First-principles data

Calculations on the (001) surface of ZrWSi (Pnma) (8.2 Å film) with r²SCAN yield a DOS within ~0.2 eV of EF of 0.686 states/eV per atom.
With GGA-PBEsol, we obtain for a neutral As vacancy in rhombohedral BaCa2As2O8 (R-3, no. 148) (26-site supercell) (remark: doubtful: the cell, or its vacuum, may be too small for this result) a max. atomic spin moment ms of 0.463 Bohr magnetons.
Calculations on Bi substituting for S in 2H-NbS2 (P63/mmc) (1 in 16) with r2SCAN+rVV10 yield a ΔE_sub of 2.07 eV.
With LDA, we obtain for the (110) surface of ZrCo2Al (Fm-3m) (8.5 Å film) a workfunction of 4.30 eV.
With r²SCAN, we obtain for neutral interstitial Te in tetragonal ordered PbSe0.375Te0.625 (P-4m2, no. 115) (vs. pure elements, 32 atoms/cell) a defect formation enthalpy ΔHf of 1.71 eV.
With PBEsol+DMFT, we obtain for monoclinic AgNiO2 (C2/c, no. 15) a long-time d-shell moment in the paramagnet (maximum over sites) of 1.144 Bohr magnetons, a largest equal-time local magnetic moment of any d shell of 1.527 Bohr magnetons and a quasiparticle mass enhancement of 4.771.
With r2SCAN+rVV10, we obtain for Ni substituting for Ir in La2Ir3Ga (R-3m) (1 in 12) a ΔE_sub of 0.72 eV.
With HSE, we obtain for C replacing Ge in wurtz-stannite Ag2CdGeS4 (1 out of 4) a calculated largest eigenvalue gap in the neighborhood of the Fermi level of 1.768 eV and a calculated highest occupied to lowest unoccupied eigenvalue gap of 1.768 eV. In the lab, undoped Ag2CdGeS4 (orthorhombic, Pna2_1, Pna21) shows a band gap of 2.32 eV.
Calculations on the (110) surface of Mg4ZrZn5 (P4/mmm) (9.1 Å film) with TASK yield a workfunction of 3.51 eV.
With HSE, we obtain for tetragonal Cu2MoSe4 (I-42m, no. 121) an electron effective mass m* of 1.17 m0.
With HSE, we obtain for neutral interstitial In in trigonal MoZnInF6 (P312, no. 149) (27-site supercell) (remark: doubtful: the k-mesh, or the interpolation on it, may be too coarse) a calculated highest occupied to lowest unoccupied eigenvalue gap of 0.000 eV.
Calculations on a neutral Se vacancy (next to 4 Sr and 2 Y) in Sr4YSe5 (I4/m) (30-atom cell, from the pure elements) with HSE (remark: doubtful: it includes the strain energy of another functional's geometry) yield a defect formation enthalpy ΔHf of 4.81 eV.
Calculations on the (110) surface plane of orthorhombic Rb2Ni3S4 (Fmmm, no. 69) (7.5 Å slab) with HISS yield an ionisation energy of 3.95 eV.
With HSE, we obtain for the (001) surface of TiMnO4 (P2/c) (7.3 Å film) (remark: not the ground state) a mean nearest-neighbour distance of 1.834 Å, a film thickness (nucleus to nucleus) of 6.380 Å and a shortest interatomic contact of 1.787 Å.
Calculations on La4Ir4ZnPd3 (P2/m) with r²SCAN yield a bulk modulus B of 140 GPa.
With LDA, we obtain for CaPb3O2Po2 (Imma) (remark: doubtful) a hole effective mass (harmonic mean over directions) of 0.341 m0.
With LC-ωPBE, we obtain for triclinic ordered KSn2Se2.5S1.5 (P1, no. 1) (remark: doubtful: it includes the strain energy of another functional's geometry) a mixing energy relative to KSn2Se4 and KSn2S4 in the Cm structure of 4.55 meV/atom.
With HSE, we obtain for the (110) surface plane of L21 ScCu2Ga (8.6 Å slab) a DOS within ~0.2 eV of EF of 0.377 states/eV per atom.
With r²SCAN, we obtain for hexagonal La3TiBi5 (P6_3/mcm, no. 193) a volume of 30.1 A^3/atom. As measured, it has a volume of 29.26 Å³/atom (293 K, diffraction).
Calculations on the (001) surface plane of triclinic Pb5Sn2S7 (P-1, no. 2) (9.2 Å slab) with HSE yield a CBM depth below vacuum of 3.75 eV.
Calculations on Cu replacing Co in L12 TaCo3 (Pm-3m, no. 221) (1 out of 24) with GGA-PBEsol yield a lattice parameter a of 3.594 Å, a mean distance between the dopant and its 12 nearest neighbours of 2.560 Å and a ΔV_atom/V_atom of 0.433 %.
With HSE, we obtain for Ba4PdAu (C2/c) a calculated energy gap of 0.00 eV.
With r2SCAN+SOC, we obtain for the (010) surface of Sc3In2Se6 (C2/m) (5.8 Å film) a workfunction of 5.12 eV.
Calculations on a nanosheet of monoclinic Sn2ZrF8 (C2/m, no. 12) (1-layer) with LDA yield a CBM depth below vacuum of 2.45 eV.